Simulation summary

| Crystal | Space group | Case | measured | Functional | Remark | Result |
|---|---|---|---|---|---|---|
| WMo2STe3Se2 | Cm | - | - | r2SCAN+rVV10 | - | average distance from Se to its 3 nearest neighbors 2.532 Å; average distance from Te to its 3 nearest neighbors 2.719 Å |
| Mn3V2Si | R-3m | - | - | r²SCAN | doubtful; without LO-TO splitting | ω_max(Γ) 549 cm^-1 |
| Mg3Pt2PdGa3 | P-62m | - | - | LDA | doubtful: it includes the strain energy of another functional's geometry | ΔHf -0.67 eV/atom |
| PdMg2H4 | I4/mmm | - | - | PBEsol | without LO-TO splitting | ω_max(Γ) 1903 cm^-1 |
| ZnAuNb4C2 | P-6m2 | - | - | vdW-DF3-opt2 | - | density of states N(E) averaged over approximately EF ± 0.2 eV 0.521 states/eV per atom |
| WOF3 | Cmcm | - | - | optB88-vdW | - | theoretical Eg 0.00 eV |
| SnIn2SrO6 | R-3 | - | - | MACE-MPA-0+D3(BJ) (machine-learned potential) | - | mean atomic volume 15.8 Å^3/atom |
| BiFe2SbO8 | Immm | +2.4% uniaxial strain along [100] | - | r²SCAN | - | largest atomic spin magnetic moment 4.048 μB; strain energy per atom 5.692 meV per atom; σ (uniaxial, tension positive) 6.507 GPa |
| SrAg2Sn3 | P6/mmm | - | - | PBEsol | without LO-TO splitting | ω_max(Γ) 165 cm^-1 |
| NiRu2Sc3 | Cmmm | - | - | r2SCAN-L | doubtful: it includes the strain energy of another functional's geometry | ΔHf -0.59 eV/atom |
| rock salt lanthanum nitride | Fm-3m | - | formation enthalpy -72 kcal/mol (NaCl type) | PET-MAD-S 1.6 (machine-learned potential) | - | ΔHf -1.65 eV/atom |
| LiHfIrSi | F-43m | - | - | PET-MAD-S 1.6+D3(BJ) (machine-learned potential) | without LO-TO splitting | ω_max(Γ) 400 cm^-1 |
| ordered Ta1.5Nb2.5Au | Amm2 | - | - | HISS | - | theoretical Eg 0.00 eV |
| wurtzite gallium phosphide | - | -1.5% biaxial strain in the (11-20) plane | unstrained GaP (F-43m): volume 20.24 Å³/atom (diffraction) | r²SCAN | - | mean atomic volume 19.8 Å^3/atom |
| HfSiC2 | P3m1 | - | - | r²SCAN | - | me* 0.35 mₑ |
| PbBi2CdO6 | R3 | - | - | HSE06 | - | min. optical phonon freq. at Γ (imag. as negative) 74.57 cm^-1 |